crystal  symmetry  system  measured  functional  remark  result
ideal beta-cristobalite GeO2  Fd-3m  at 1.5 GPa  -  GLLB-SC  doubtful  hole mass (harmonic mean over directions) 2.188 m_e
MgI2O6  P21  [010], [001] shear strain component = +4.5%  -  GGA-PBE  doubtful  hole mass (harmonic mean over directions) 3.917 m_e
YInGa2N4  I-4  -  -  r²SCAN  -  hole mass (harmonic mean over directions) 1.299 m_e
ScGaMgO4  R3m  -  -  r2SCAN+rVV10  doubtful  hole mass (harmonic mean over directions) 1.469 m_e
hexagonal boron nitride  -  uniaxial strain ε = -1% along [1-100]  -  DFT-LDA  doubtful  hole mass (harmonic mean over directions) 0.900 m_e
InAl5N6  P3m1  [0001], [11-20] shear strain component = +3.6%  -  RPBE  -  hole mass (harmonic mean over directions) 0.831 m_e
SnSiO4  F-43m  -  -  DFT-LDA  doubtful  hole mass (harmonic mean over directions) 2.146 m_e
Li8ZrO6  R-3  -  -  mBJ  -  hole mass (harmonic mean over directions) 1.944 m_e
Cd2Zn3S4Se  R3m  -  -  r2SCAN+rVV10  -  hole mass (harmonic mean over directions) 0.363 m_e
YIn3Al2N6  Cm  -  -  rev-vdW-DF2  -  hole mass (harmonic mean over directions) 1.141 m_e
scandium tantalate (ScTaO4)  P-4m2  -  -  GGA-PBE  -  hole mass (harmonic mean over directions) 1.305 m_e
Mo2SSe3  P3m1  uniaxial strain ε = +2.4% along [0001]  -  DFT-LDA  -  hole mass (harmonic mean over directions) 1.320 m_e
K3NaTe2O6  P-3  -3.6% biaxial strain parallel to (0001), zero out-of-plane strain  -  GGA-PBEsol  -  hole mass (harmonic mean over directions) 2.030 m_e; energy relative to the unstrained cell 14.27 meV/atom; mean in-plane stress, positive in tension -3.669 GPa
grattarolaite (Fe3PO7)  R3m  -  ordered moment 4.14 μB (rhombohedral, for Fe, neutron powder diffraction)  LDA+U  not the ground state  hole mass (harmonic mean over directions) 1.819 m_e; largest spin moment on one atom 4.297 μB
sodium metasilicate (Na2SiO3)  Cmc21  -  -  GGA-PBEsol  doubtful  hole mass (harmonic mean over directions) 3.189 m_e
InAlO3  R32  uniaxial strain ε = +2.25% along [1-100]  -  GGA-PBEsol  doubtful  hole mass (harmonic mean over directions) 1.633 m_e
Pb2HgB2O6  R-3m  -  -  r²SCAN  doubtful  hole mass (harmonic mean over directions) 0.987 m_e
InAlP2  Pmn21  -  -  RPBE+D3  -  hole mass (harmonic mean over directions) 0.327 m_e
Ba2BiNbO6  Pmm2  -  -  revTPSS  doubtful  hole mass (harmonic mean over directions) 1.001 m_e
2H-SiC  P63mc  -1% uniaxial strain along [0001]  unstrained SiC (6H, P63mc): hole mass 1 m_e  rSCAN  -  hole mass (harmonic mean over directions) 0.584 m_e
gallium arsenide (GaAs)  F-43m  in the unit cell of GaP  unstrained GaAs (F-43m): hole mass 0.45 m_e (valence band mass)  GGA-PBE  -  hole mass (harmonic mean over directions) 0.132 m_e
Ta3NbO10  Pm  -3.6% biaxial strain parallel to (001), zero out-of-plane strain  -  GGA-PBE  -  hole mass (harmonic mean over directions) 2.002 m_e
alumotantite (aluminum tantalate)  -  -  -  DFT-LDA  -  hole mass (harmonic mean over directions) 1.422 m_e
K3B2Nb3O12  P31m  under biaxial strain of +2.4% in the (0001) plane  -  GGA-PBEsol  doubtful  hole mass (harmonic mean over directions) 1.976 m_e; energy relative to the unstrained cell 15.45 meV/atom